crystal; space group; system; functional; remark; result; experiment
ZrTiSi2; P21/m; (010) surface, 5.5 Å film; r²SCAN; doubtful: it includes the strain energy of another functional's geometry; surface energy 1.87 J/m²; -
PbSnSe2; P4/mmm, No. 123; -; GGA-PBEsol; -; calculated band gap 0.00 eV; -
stishovite (SiO2); P42/mnm; Al substituting for Si, 12.5% Al; WC; -; "calculated widest gap near the Fermi level 5.030 eV; calculated gap between filled and empty levels 0.000 eV"; undoped SiO2 (P42/mnm): optical gap 8.75 eV (single crystal, 290 K, optical absorption threshold)
ZnBe3S2Se2 (11-20); R3m, No. 160; 9.0 Å film; HSE; -; calculated band gap 2.98 eV; -
ordered NaCl0.5Br0.5 (11-20); R-3m, No. 166; 15.9 Å film; PBE+D4; -; ionization energy 6.03 eV; -
ordered GaTe0.25Se0.75; P3m1, No. 156; neutral native Ga interstitial, 32-atom cell, from the pure elements; PET-OMAD-S+D3(BJ) (machine-learned potential); doubtful: the cells may differ in a second way, such as a distortion that only some of them made, so their differences needn't come from the stated change; formation energy 1.34 eV; -
RuTiSi (0 0 1); Pnma, No. 62; 10.9 Å film; GGA-PBE; -; density of states within about 0.2 eV of the Fermi level 0.913 states/eV per atom; -
GeSi5N8; Pm; neutral Si vacancy (site 3 of 5), 28-atom cell, from the pure elements; SevenNet-0 (machine-learned potential); -; formation energy 10.90 eV; -